r2SCAN run on zirconium silicon sulfide (P4/nmm, tetragonal) finished: bulk modulus = 133 GPa; vs lab value: bulk modulus 141 GPa (tetragonal PbFCl-type, high-pressure synchrotron XRD)
r2SCAN run on MgNa₃P (P3̄m1, trigonal) finished: bulk modulus = 13 GPa
r2SCAN run on MoWZnO₆ (P4₂nm, tetragonal) finished: bulk modulus = 210 GPa
r2SCAN+rVV10 run on Sb2O3 (Pccn) finished: bulk modulus = 33 GPa; vs lab value: bulk modulus 40 GPa (orthorhombic beta (valentinite), powder, 300 K, synchrotron XRD in diamond anvil cell)
r2SCAN run on TlTi₂C (R3̄m, rhombohedral) finished: bulk modulus = 134 GPa
r2SCAN run on CoCuO₂ (P6₃/mmc, hexagonal) finished: bulk modulus = 206 GPa
r2SCAN run on RbBa3Ca12Nb16O48 (Fm-3) finished: bulk modulus = 186 GPa
r2SCAN run on BeGeN₂ (I4̄2d, tetragonal) finished: bulk modulus = 209 GPa